First-principles data

Formula & Symmetry & Case & Functional & Remark & Mean atomic volume [Å³/atom] & experiment \\
\hline
CHfN3Zr3 & Amm2, no. 38 & - & PBE & - & 12.3 & - \\
Br16Nb3Ta3 & Cm, no. 8 & biaxial ε∥ = +0.5%, (001) plane & rev-vdW-DF2 & - & 25.9 & - \\
AlNbO8Zr2 & I-4, no. 82 & -3% [001] uniaxial strain & PBEsol & - & 10.3 & - \\
TiV4CuBi2 & I4/mcm & - & PBE & - & 17.0 & - \\
GaGeLa & P-6m2, no. 187 & - & MACE-MPA-0 (machine-learned potential) & - & 23.5 & - \\
inverse perovskite InLa3N & - & - & CHGNet 0.3.0 (machine-learned potential) & - & 27.4 & volume 26.96 Å³/atom (diffraction) \\
B6N5P & R32 & - & rev-vdW-DF2 & - & 10.2 & - \\
ReS2Se2Sn & P3m1, no. 156 & - & PBE+D3(BJ) & - & 20.7 & - \\
MgO2Zn & C2/m, no. 12 & - & MACE-MPA-0 (machine-learned potential) & - & 9.9 & - \\
As2Nb2O9Pb & I4/mmm, no. 139 & - & PBE+D3(BJ) & - & 12.5 & - \\
HfZrO4 & P-4m2 & at 16 GPa & PBEsol & - & 10.2 & - \\
MoTa & Cmmm, no. 65 & - & SevenNet-0 (machine-learned potential) & - & 17.0 & - \\
Cd6S3Se2Te & P4/mmm, no. 123 & at p = 4 GPa & PBE & - & 21.9 & - \\
Ba2N2Zn & I4/mmm, no. 139 & - & PBEsol & - & 22.2 & volume 22.51 Å³/atom (diffraction) \\
BrN2PTa2 & Pc, no. 7 & - & PBE+D3(BJ) & - & 18.4 & - \\
Ruddlesden–Popper Li2Nb2O7Sr & I4/mmm, no. 139 & - & SevenNet-l3i5 (machine-learned potential) & - & 12.4 & volume 11.76 Å³/atom (diffraction) \\
GeO6Si2 & C222, no. 21 & -2.25% [001] uniaxial strain & PBE+D3(BJ) & - & 14.6 & - \\
CaGa2Li & F-43m, no. 216 & - & PBEsol & - & 18.8 & - \\
SiSn3 & P-4m2, no. 115 & +1.6% [110] uniaxial strain & WC & - & 31.0 & - \\
Hf3O8V & C2/m, no. 12 & +2% [010] uniaxial strain & PBEsol & - & 11.8 & - \\
B2 AlPt & - & - & r2SCAN & - & 14.5 & - \\
BLiMgO3 & C2/c, no. 15 & - & PBEsol & - & 9.0 & - \\
O8Si3Ti & P3, no. 143 & at p = 1.5 GPa & PET-OMAD-S+D3(BJ) (machine-learned potential) & - & 16.0 & - \\
Pb3Sn2Se2Te3 & I4mm & +3% uniaxial strain along [110] & PET-MAD-S 1.6 (machine-learned potential) & - & 33.2 & - \\
GeO4Sn & P321, no. 150 & - & rigid-ion Morse (force field) & - & 23.1 & - \\
C2Li3NaO6 & C2/m, no. 12 & at p = 12 GPa & PBE & - & 8.5 & - \\
MnNi2Si & P4_2/mmc, no. 131 & - & PBEsol & not the ground state & 11.2 & - \\
N8Si3Zr3 & R3, no. 146 & biaxial ε∥ = +1.2%, (0001) plane & PET-OMat-S (machine-learned potential) & - & 12.2 & - \\
CPbPtSn & P3m1, no. 156 & at p = 12 GPa & PET-OMat-S (machine-learned potential) & - & 19.0 & - \\
Co2Li14O9 & P-3, no. 147 & - & PBE+U & - & 9.3 & - \\
HfTa3N4 & R-3m & - & PBEsol & - & 10.7 & - \\
Al4S3Se3 & P2/m, no. 10 & - & LDA & - & 19.5 & - \\